Formula  Space group  Case  experimental value  Functional  Remark  Result
Zn3BN3  P4/mmm  -  -  OFR2  -  volume 10 A^3/atom
TaNi6Sb  P4/mmm  -  -  DFT-PBEsol  -  volume 12 A^3/atom
Ga₂Al₂NP₃  #156  +3% uniaxial strain along [0001], other dimensions held  -  B3PW91  -  theoretical E_gap 1.1 eV
C8H10ClN3O  P-1  at 1.5 GPa  C8H10ClN3O (P-1) at ambient pressure: volume 10.06 Å³/atom (150 K, diffraction)  BEEF-vdW  -  volume 10 A^3/atom
Ba₃CaS₄  #221  -  -  DD-RSH-CAM  -  theoretical E_gap 3.8 eV
BaSrNi₂Sn₂  #8  +0.75% biaxial strain in the (001) plane  -  DFT-r2SCAN  -  longest Ba–X distance (X = first-shell neighbor) 2.979 Å; out-of-plane strain normal to (001) -0.624 %
IrTeBr  #160  -  -  DFT (LDA)  -  me* 0.56 m_0
Lu₅BiTe₄  #71  on the lattice of Lu5BiSe4  -  DFT-r2SCAN  -  mean nearest-neighbour distance 2.858 Å; ⟨d⟩ from the Te site to its 6 NNs 2.864 Å
NiAgGe₂  #11  -  -  DFT-PBEsol  without LO-TO splitting  highest-frequency Γ mode without LO–TO splitting 239 cm-1
AgLiMnAsTe₄  #82  -  -  DFT-PBEsol  -  E_form -0.1 eV atom⁻¹
Ti₂Ta₃Si₄  #14  -  -  DFT-r2SCAN  -  theoretical E_gap 0.0 eV
Zr3Ru3GeSi2  P-62m  -  -  DFT-PBEsol  -  density of electronic states g(E) within roughly 0.2 eV on either side of the Fermi level 0.472 states/eV per atom; Hill-averaged shear modulus GH 102.1 GPa; E_Hill 262.5 GPa; C11 339.4 GPa; C12 124.1 GPa; C13 157.2 GPa